DFT results

* W3S5Se (space group P3m1): r2SCAN+D3(BJ) hole mass (harmonic mean over directions) 0.736 m_e
* FeCu3 (space group I4/mmm): DFT-HSE06 theoretical band gap 0.0 eV
* orthorhombic intermetallic LaAu (space group Pnma): WC density of states within about 0.2 eV of the Fermi level 0.807 states/eV per atom
* cotunnite-type CdF2, +1% (010) biaxial strain: BLYP theoretical smallest direct gap 2.937 eV [experiment: unstrained CdF2 (Fm-3m): smallest direct gap = 8.7 eV]
* tetragonal intermetallic HfIr5Al4 (space group P4/mmm): OFR2 density of states within about 0.2 eV of the Fermi level 0.204 states/eV per atom
* orthorhombic intermetallic Ru4Co2PtNi (space group Amm2): DFT-HSE06 (remark: doubtful: the cell isn't fully relaxed) volume 13 Å³/atom
* UGa3 (space group P4/mmm): WC (remark: not the ground state) density of states within about 0.4 eV of the Fermi level 1.576 states/eV per atom, largest spin moment on one atom 1.517 μB [experiment: UGa3 (Cu3Au type, Pm-3m): ordered moment = 0.95 μB (for U, 27 K, neutron diffraction)]
* Ca3WO6 (space group Fm-3m): DFT-PBEsol (remark: doubtful) hole mass (harmonic mean over directions) 1.481 m_e
* FeNiSe (space group P-3m1), on the lattice of FeNiTe: rev-vdW-DF2 magnetic moment 1.0 μB/atom
* tetragonal intermetallic SrMnPb (space group P4/nmm), fixed SrMnGe cell: DFT-PBEsol theoretical band gap 0.0 eV
* tetragonal intermetallic MgScRhPt (space group P-42m): DFT-r2SCAN density 9.513 g/cm³, mean distance to the nearest neighbour 2.738 Å, lattice constant a 6.448 Å, lattice constant c 6.168 Å
* orthorhombic iron cobalt nickel boride FeCoNi6B4 (space group Amm2): DFT-PBEsol volume 8 Å³/atom
* zinc-blende BeS (space group F-43m), -2% (001) biaxial strain: vdW-DF3-opt2 volume 14 Å³/atom
* monoclinic SnGeS2Se2 (space group Cm), +2% biaxial strain in (100), no Poisson relaxation: rev-vdW-DF2 (remark: doubtful) electron effective mass 0.17 m_e
* triclinic CF5NS2 (space group P-1), under an applied pressure of 1.5 GPa: HSE06+BSE binding energy of the lowest direct exciton 3.306 eV
* L12 Ir3Hf, under an applied pressure of 2 GPa: HISS+SOC density of states within about 0.2 eV of the Fermi level 0.429 states/eV per atom, mean Fermi velocity 5.907 10⁵ m/s, shear modulus (Hill average) 201.7 GPa, Young's modulus (Hill average) 502.7 GPa, elastic constant C11 516.4 GPa, elastic constant C12 237.4 GPa
* rhombohedral Xe (space group R-3m), under an applied pressure of 4 GPa: TASK theoretical band gap 9.2 eV [experiment: Xe (fcc, Fm-3m) at ambient pressure: band gap = 9.3 eV]
* rhombohedral LuSiO (space group R-3m), [11-20]–[1-100] shear strain: +1.12%: DFT-HSE06 theoretical band gap 1.2 eV
* tetragonal intermetallic VAg8 (space group I4/mmm), fixed VPt8 cell: DFT-PBEsol reflectance at 589 nm 72.15 %, refractive index at 589 nm 1.992, extinction coefficient at 589 nm 4.433, refractive index at 193 nm 1.115, extinction coefficient at 193 nm 1.717
* tetragonal intermetallic FePd9Zn2 (space group P4/mmm): DFT-PBEsol lattice constant a 3.844 Å, lattice constant c 11.50 Å, density 11.18 g/cm³, mean distance to the nearest neighbour 2.700 Å
* LiNbCoAl (space group P42/mmc): DFT-r2SCAN magnetic moment 0.2 μB/atom
* monoclinic manganese nickel iridium silicide Mn3Ni2IrSi6 (space group C2/m): r2SCAN+rVV10 density of states within about 0.4 eV of the Fermi level 0.409 states/eV per atom
* tetragonal chromium nitride Cr2N (space group I4_1/amd): vdW-DF3-opt2 density of states within about 0.2 eV of the Fermi level 0.987 states/eV per atom
* trigonal potassium iridium telluride KIrTe2 (space group P-3m1): DFT-HSE06 formation energy -0.7 eV/atom